Computed values

formula; space group; theory; remark; cell volume per atom [Å³/atom]; measured
La2NiPtPd4B; I4mm; PBEsol; -; 16.5; -
BaSr2Zn; P4mm, tetragonal; PET-OMAD-S (machine-learned potential); -; 41.3; -
ordered LaP0.2Sb0.8; I4/mmm, tetragonal; PET-MAD-S 1.6 (machine-learned potential); -; 33.6; -
BaVRuO6; P312, trigonal; CHGNet 0.3.0 (machine-learned potential); not the ground state; 14.9; -
chalcopyrite-type zinc tin antimonide; -; LDA; -; 30.1; -
CsKHf2Te4; Pm, monoclinic; HSE06; -; 32.6; -
Cd4ZnSe2Te3; R3m, rhombohedral; Stillinger-Weber (force field); -; 30.3; -
Ga2AlN2As; Imm2; MACE-MPA-0 (machine-learned potential); doubtful: it relaxed to a cell whose proportions differ from the given one's by over 8%; 14.7; -
RhPt2Zn; R-3m; MACE-MPA-0 (machine-learned potential); -; 14.8; -
ordered CoGe0.2Si0.8; P4/m, tetragonal; r2SCAN; -; 10.8; -
Tl2CdGeSe4; I-42m; rev-vdW-DF2; -; 28.0; -
Ni4AgAl5; P4/mmm, tetragonal; PBEsol; -; 12.6; -
Pb4Cd2O4BrCl3; P1, triclinic; rVV10; -; 22.6; -
Au5Cu3Ni; Fmm2, orthorhombic; EAM (force field); -; 14.7; -
γ-nickel; -; LDA; -; 10.0; volume 10.94 Å³/atom (diffraction)
PdPtAg2O4; P2/m, monoclinic; MACE-MPA-0 (machine-learned potential); -; 14.1; -